Calculated properties

Calculations on Janus SnSSe (+2.4% uniaxial strain along [11-20]) with GW (G0W0 from PBE) yield a calculated VBM–CBM gap of 1.04 eV. Experimentally, SnSSe (alloy, P-3m1) has a band gap of 1.59 eV (nanostructure, diffuse reflectance).
Calculations on GaAlAs2 (space group #115) (-0.8% biaxial strain in the (001) plane) with PBEsol yield a total energy per atom referenced to zero strain of 1.088 meV atom⁻¹ and a half-trace of the in-plane stress tensor (compression negative) of -0.913 GPa.
With r2SCAN+rVV10, we obtain for V2SnCGe2 (space group #119) (remark: doubtful: it includes the strain energy of another functional's geometry) a formation enthalpy of 0.28 eV per atom.
Calculations on TiZrSi2 (space group #31) (-2.4% biaxial strain in the (001) plane) with PBEsol yield a near-Fermi-level density of states (DOS, window half-width ≈ 0.2 eV) of 0.315 states/eV per atom.
Calculations on Zr2Ge2TeO (space group #99) (at 10 GPa) with PBE (remark: doubtful: the average over energy may be far from the value at the Fermi level itself, and can even change the other way) yield a near-Fermi-level density of states (DOS, window half-width ≈ 0.2 eV) of 0.160 states/eV per atom.
Calculations on a sheet of Zr3SnS8 with HSE06 yield a calculated smallest valence-to-conduction band gap at the same k-point of 0.890 eV.
Calculations on Ga3PAsSb (space group #44) (+1% biaxial strain in the (001) plane, other dimensions held) with HSE06@PBE yield a calculated smallest valence-to-conduction band gap at the same k-point of 0.899 eV.
Calculations on Al3GaN4 (space group #8) with HSE03 yield a calculated smallest valence-to-conduction band gap at the same k-point of 4.664 eV. Measurements on Al0.75Ga0.25N (alloy, wurtzite, P63mc) find a band gap of 5.25 eV (film, 300 K, deep-UV photoluminescence).
With PBEsol, we obtain for Li5In4 (space group P-3m1) (+1.6% uniaxial strain along [11-20]) a calculated VBM–CBM gap of 0.00 eV.
With PBEsol, we obtain for Sn2PtFe9 (space group #65) a mean atomic volume of 12.9 Å3/atom.
Calculations on AgCu3Ni2Sn2 (space group Pmm2) (+1.5% uniaxial strain along [100], other dimensions held) with r2SCAN yield a near-Fermi-level density of states (DOS, window half-width ≈ 0.2 eV) of 0.427 states/eV per atom, a total energy per atom referenced to zero strain of 1.737 meV atom⁻¹ and a uniaxial tensile stress (negative in compression) of 2.756 GPa.
With MS2, we obtain for Sn3Si (space group #115) (+1.6% uniaxial strain along [110]) a calculated VBM–CBM gap of 0.00 eV.